First-principles data

crystal & symmetry & case & functional & remark & result & experiment \\
\hline
HfV₂MoO₆ & R3 & Ti_V (site 1 of 2), substitution level 1/8 & DFT (r2SCAN) & doubtful & lattice constant a 5.170 Å; lattice constant c 14.53 Å; change in volume per atom 4.203 % & - \\
AgCuFe₂O₄ & P6̄m2 & V_O[0] (3-fold site), 32-atom supercell & hybrid DFT (HSE06) & - & calculated widest gap near the Fermi level 0.639 eV; calculated gap between filled and empty levels 0.458 eV; net spin moment of the cell 34 μB; largest spin moment on one atom 4.214 μB & - \\
Cs₃RbBr₄F₄ & Amm2 & - & DFT (r2SCAN) & - & formation energy -2.0 eV/atom & - \\
Cs₄PtO₄ & - & (010) film, ca. 13 Å thick, in the ordered crystal's own setting, outermost O sites occupied by Se & DFT (PBEsol) & - & ionization potential 3.8 eV & - \\
Au₆Ag & P4/mmm & - & hybrid DFT (HSE06) & - & density of states within about 0.4 eV of the Fermi level 0.205 states/eV per atom & - \\
NpAu₂Si₂ & I4/mmm & (100) slab, thickness t = 8.3 Å & DFT (PBEsol) & - & density of states within about 0.2 eV of the Fermi level 1.585 states/eV per atom; spin polarisation near the Fermi level 79.71 %; largest spin moment on one atom 4.006 μB & - \\
In₄GaAl₃N₈ & Cm & V_Al[0] (site 2 of 3), 32-atom supercell & rev-vdW-DF2 & doubtful: the cell, or its vacuum, may be too small for this result & net spin moment of the cell 0.998 μB; largest spin moment on one atom 0.468 μB & - \\
SnSe & I4/mmm & S_Se, substitution level 1/18 & DFT (LDA) & doubtful: it includes the strain energy of another functional's geometry & substitution energy -0.3 eV & - \\
WAl₄ & Cm & Ta_W (10-fold site), substitution level 1/6 & PET-OMat-S (machine-learned potential) & - & substitution energy 0.1 eV & - \\
Hf₂FeCu & P4/mmm & (110) slab, thickness t = 4.4 Å & hybrid DFT (HSE06) & - & calculated band gap 0.0 eV & - \\
SrWO₄ & Cmc2₁ & (110) slab, thickness t = 11.2 Å & DFT (PBEsol) & - & mean distance to the nearest neighbour 1.921 Å; distance between the film's outermost nuclei 10.89 Å; shortest distance between two atoms 1.762 Å & - \\
ScRhCu₂ & P4/mmm & Mn_Rh, substitution level 1/8 & DFT (r2SCAN) & - & lattice constant a 3.732 Å; lattice constant c 4.019 Å; mean distance from the doped site to its 12 nearest neighbours 2.711 Å; change in volume per atom 0.421 % & - \\
Fe₃CoNi₃ & R3m & - & DFT (PBEsol) & - & volume 11 Å³/atom & - \\
U₂Pd₂Sn & P4/mbm & - & GAM & - & density of states within about 0.2 eV of the Fermi level 2.422 states/eV per atom; spin polarisation near the Fermi level 71.14 %; largest spin moment on one atom 2.628 μB & ordered moment 2 μB (for U, give or take 0.1, at 10 K, by neutron diffraction) \\
CdZn₄Se₄Te & R3m & (112̄0) slab, thickness t = 6.1 Å & HISS+SOC & - & electron affinity 3.4 eV & - \\
GaAl₄PAs₄ & Imm2 & (100) slab, thickness t = 8.0 Å & DFT (r2SCAN) & - & electron affinity 4.1 eV & - \\